First-principles data

DFT-HSE06 run on Sn8S3Se4Te (P4/mmm) (remark: doubtful: it includes the strain energy of another functional's geometry) finished: enthalpy of formation = -0.33 eV atom⁻¹
DFT-PBEsol run on MnNiAg6 (I4/mmm), at 12 GPa finished: total magnetic moment per atom = 0.00 Bohr magnetons per atom
DFT-HSE06 run on Al6GaP4As3 (R3m), -1.6% biaxial strain in the (0001) plane finished: cell volume per atom = 20.9 Å³/atom
optB88-vdW run on CCl3F3Si (C2/m) finished: cell volume per atom = 19.3 Å³/atom; vs lab value: volume = 21.24 Å³/atom (diffraction)
rVV10 run on CF2OS (P2_1/c) finished: cell volume per atom = 15.2 Å³/atom
PET-MAD-S 1.6 (machine-learned potential) run on Ti6Ge2Si (P-62m) finished: G_H = 75.43 GPa, Hill Young's modulus E_H = 188.3 GPa, elastic stiffness c11 = 231.7 GPa, elastic stiffness c12 = 76.13 GPa, elastic stiffness c13 = 86.96 GPa, elastic stiffness c33 = 167.8 GPa
B3LYP run on Mg5PbSSe5 (R3) finished: calculated electronic band gap = 2.76 eV
PET-OMat-S (machine-learned potential) run on U2Cu4Sb5 (I4/mmm) finished: softest optical mode frequency at q = 0 (negative if unstable) = -40.34 cm^-1
DFT-r2SCAN run on BeMnTe2 (I-42d) (remark: not the ground state) finished: total magnetic moment per atom = 1.25 Bohr magnetons per atom
PBEsol+DMFT run on NaAgMnTe2 (Cm), at 1 GPa finished: long-time d-shell moment in the paramagnet (maximum over sites) = 4.803 Bohr magnetons, highest instantaneous on-site magnetic moment of the d electrons = 4.824 Bohr magnetons
DFT-r2SCAN run on Sc2Pd4ZnIn (C2/m), R-3m order finished: cell volume per atom = 16.7 Å³/atom
DFT-PBEsol run on Cu2CdGeSeS3 (P1), P1 order with 67% unlike pairs finished: energy relative to the Cm ordering with 67% unlike pairs = 13.27 meV/atom
DFT-r2SCAN run on Ni (Fm-3m), +1.5% biaxial strain in the (110) plane finished: density of states within about 0.2 eV of the Fermi energy = 1.432 states/eV per atom, average v_F = 3.180 10⁵ m/s, near-E_F spin polarization = -80.63 %, highest spin moment of any atom = 0.766 Bohr magnetons; vs lab value: unstrained Ni (Fm-3m): ordered moment = 0.6 μB (for Ni, reduced to saturation at 0 K)
DFT-PBEsol run on LiAgPb2Cl6 (R3) finished: lattice parameter along the a axis = 6.992 Å, c = 18.09 Å, density = 4.827 g/cm³, avg. NN distance r_NN = 2.624 Å
DFT-HSE06 run on Y2CrMoCSi2 (Cm) finished: density of states within about 0.2 eV of the Fermi energy = 0.184 states/eV per atom
vdW-DF-C09 run on Cu4NiAl5 (P4/mmm) finished: cell volume per atom = 12.8 Å³/atom
DFT-PBEsol run on Ga5AlN3As3 (P3m1) finished: density of states within about 0.4 eV of the Fermi energy = 0.132 states/eV per atom
DFT-PBEsol run on HfAu2 (I4/mmm) (remark: without LO-TO splitting) finished: ω_max(Γ) = 148 cm^-1
DFT (LDA) run on C8H2F4S4 (C2/m), at 4.5 GPa finished: hole effective mass (harmonic mean over directions) = 1.375 mₑ
SevenNet-l3i5 (machine-learned potential) run on NbCr6Mo (P4/mmm) finished: elastic stiffness c44 = 43.37 GPa, Poisson's ratio ν_H in the Hill approximation = 0.413, longitudinal wave speed c_L in a polycrystal = 6.238 km/s, transverse acoustic velocity v_T in polycrystalline form = 2.396 km/s, Debye temperature (elastic) = 344.7 K
DFT-r2SCAN run on ordered In2.5Ga0.5Te4 (I-4), at 0.5 GPa finished: density of states within about 0.4 eV of the Fermi energy = 0.278 states/eV per atom
rVV10 run on VMo3S7Se (P3m1), on the lattice of NbMo3S7Se finished: elastic stiffness c13 = 9.41 GPa, elastic stiffness c33 = 46.16 GPa, elastic stiffness c44 = 11.26 GPa, highest spin moment of any atom = 0.809 Bohr magnetons, Poisson's ratio ν_H in the Hill approximation = 0.241
DFT-HSE06 run on CaB2O4 (Cccm) (remark: doubtful: it includes the strain energy of another functional's geometry) finished: enthalpy of formation = -2.76 eV atom⁻¹; vs lab value: CaB2O4 (Pbcn): formation enthalpy = -2022.1 kJ/mol (298 K)
BEEF-vdW run on Mo3MnSn2C2 (P3m1) finished: total magnetic moment per atom = 0.25 Bohr magnetons per atom
DFT-r2SCAN run on TaMoN (P4/nmm) finished: elastic stiffness c33 = 526.2 GPa, elastic stiffness c44 = 148.7 GPa, Poisson's ratio ν_H in the Hill approximation = 0.266, longitudinal wave speed c_L in a polycrystal = 6.566 km/s, transverse acoustic velocity v_T in polycrystalline form = 3.710 km/s, Debye temperature (elastic) = 531.0 K
MACE-MPA-0 (machine-learned potential) run on SrS3 (P-42_1m) finished: elastic stiffness c44 = 4.63 GPa, Poisson's ratio ν_H in the Hill approximation = 0.382, longitudinal wave speed c_L in a polycrystal = 3.573 km/s, transverse acoustic velocity v_T in polycrystalline form = 1.561 km/s, Debye temperature (elastic) = 182.7 K
DFT (LDA) run on CoReSe4 (Cmmm) finished: cell volume per atom = 19.2 Å³/atom
PET-OMat-S (machine-learned potential) run on Hf2Ti2IrCu (P4/mmm) finished: cell volume per atom = 17.1 Å³/atom
DFT-r2SCAN run on Mn3Co5Pd2 (P3m1) finished: calculated electronic band gap = 0.00 eV
DFT-PBEsol run on Fe3Mn (P2/m) finished: total magnetic moment per atom = 1.77 Bohr magnetons per atom
N12 run on MnFeGa (Pnma) (remark: doubtful: it includes the strain energy of another functional's geometry) finished: enthalpy of formation = -0.16 eV atom⁻¹
r2SCAN+D3(BJ)-ATM run on C4H6N4O3S2 (P-1), at 4 GPa finished: average electron effective mass = 2.49 mₑ